When Mn2GaAl2Ge [P4mm] (+1.6% biaxial strain in the (001) plane) is calculated with DFT-PBE, the net magnetic moment is 0.63 μB/atom. When Zn$_2$InAlO$_5$ [P6$_3$/mmc, hexagonal] ((0001)-plane biaxial strain: -1%) is calculated with DFT-PBEsol, the energy relative to the unstrained cell is 1.995 meV/atom and the mean in-plane stress, positive in tension is -2.882 GPa. When Co$_3$Fe [C2/m, monoclinic] is calculated with DFT-PBEsol, the lattice constant a is 8.170 Å, the lattice constant b is 2.467 Å, the lattice constant c is 4.265 Å, the density is 9.127 g/cm³, the mean distance to the nearest neighbour is 2.441 Å and the β of the conventional cell is 100.0 °. When CaSrHf$_2$O$_6$ [Pmm2, orthorhombic] is calculated with DFT-PBE, the mean electron effective mass is 0.65 m_e. We ran DFT (LDA) on a free-standing 2D crystal of WMoTe$_4$ and found that its density of states within about 0.2 eV of the Fermi level is 0.166 states/eV per atom. We ran DFT (LDA) on Ge$_5$Si$_3$ [R3m, rhombohedral] ((0001)-plane biaxial strain: +3%) and found that its lattice constant a is 4.035 Å, its lattice constant c is 75.79 Å, its density is 4.172 g/cm³, its mean distance to the nearest neighbour is 2.402 Å, its shortest distance from Si to its first shell of neighbours is 2.351 Å and its longest distance from Si to its first shell of neighbours is 2.443 Å. When Hf$_2$ZrTiO$_8$ [C222, orthorhombic] ((001)-plane biaxial strain: +0.5%) is calculated with DFT-r2SCAN, the lowest optical phonon at the zone centre (negative if imaginary) is 100.7 cm⁻¹. In the lab, ZrSiO4 (phase not stated) shows an electronic permittivity of 3.8 (from refractive index squared). We ran DFT-PBEsol on zirconium silicate [F-43m, cubic] and found that its lowest optical phonon at the zone centre (negative if imaginary) is 48.68 cm⁻¹ and its mean electronic relative permittivity is 2.317. As measured, unstrained Cu2SnS3 (Cc) has a volume of 20.06 Å³/atom (293 K, diffraction). When dicopper tin trisulfide [Cc, monoclinic] ((100)-plane biaxial strain: -0.8%) is calculated with MACE-MPA-0 (machine-learned potential), the volume is 20.1 Å³/atom. We ran r2SCAN+SOC on PtSn4-type IrSn$_4$ ((001)-plane biaxial strain: -1.5%) (remark: doubtful) and found that its density of states within about 0.2 eV of the Fermi level is 0.394 states/eV per atom. We ran MACE-MPA-0 (machine-learned potential) on Ir$_2$Pd$_3$ [Immm, orthorhombic] and found that its volume is 14.8 Å³/atom. When InScO$_3$ [R3m, rhombohedral] is calculated with RPBE (remark: doubtful), the density of states within about 0.2 eV of the Fermi level is 0.070 states/eV per atom. When CdZnSeTe [R3m, rhombohedral] is calculated with Stillinger-Weber (force field) (remark: without LO-TO splitting), the highest zone-center phonon frequency is 297 cm-1. When Cd$_4$S$_2$SeTe [Cm, monoclinic] (uniaxially strained by +3% along [010], zero transverse strain) is calculated with SevenNet-0 (machine-learned potential), the energy relative to the unstrained cell is 4.598 meV/atom and the uniaxial stress, positive in tension is 1.630 GPa. When Fe$_4$Co$_3$Pd [P4/mmm, tetragonal] is calculated with DFT (LDA), the net magnetic moment is 2.01 μB/atom. We ran DFT-PBE on Ga3SbBi2 [P3m1] (on the lattice of In3SbBi2) and found that its theoretical band gap is 0.00 eV. In experiments on BN (hexagonal (h-BN), P63/mmc), the smallest direct gap is 6.4 eV (film, 300 K, photocurrent spectroscopy). We ran WC on h-boron nitride [P6$_3$/mmc, hexagonal] ((0001)-plane biaxial strain: +0.5%) and found that its theoretical smallest direct gap is 3.441 eV. When bcc tantalum ((110)-plane biaxial strain: +1.5%) is calculated with DFT-r2SCAN, the density of states within about 0.2 eV of the Fermi level is 1.310 states/eV per atom, the mean Fermi velocity is 5.962 10⁵ m/s and the mean in-plane stress, positive in tension is 3.687 GPa. We ran DFT-PBE on Co$_6$Pd$_{14}$Bi$_7$ [R-3, rhombohedral] and found that its volume is 17.6 Å³/atom. We ran revTPSS on Ge15Si [Pm] (remark: doubtful: the gap is so narrow that the bands may be crossed or inverted) and found that its theoretical smallest direct gap is 0.043 eV. When a free-standing 2D crystal of molybdenum ditelluride (+3.6% in-plane biaxial strain) is calculated with HSE06@PBE, the electron affinity is 3.70 eV. We ran DFT-r2SCAN on MgCd$_2$ZnS$_4$ [P3m1, trigonal] and found that its formation energy is -1.03 eV/atom. We ran DFT (LDA) on Ta$_3$Ti$_2$WN$_6$ [P3, trigonal] ((0001)-plane biaxial strain: -1.2%) and found that its density of states within about 0.4 eV of the Fermi level is 0.131 states/eV per atom, its energy relative to the unstrained cell is 7.061 meV/atom and its mean in-plane stress, positive in tension is -9.122 GPa. When AlBSb$_2$ [P-6m2, hexagonal] is calculated with PBE+D3(BJ), the density of states within about 0.4 eV of the Fermi level is 0.432 states/eV per atom.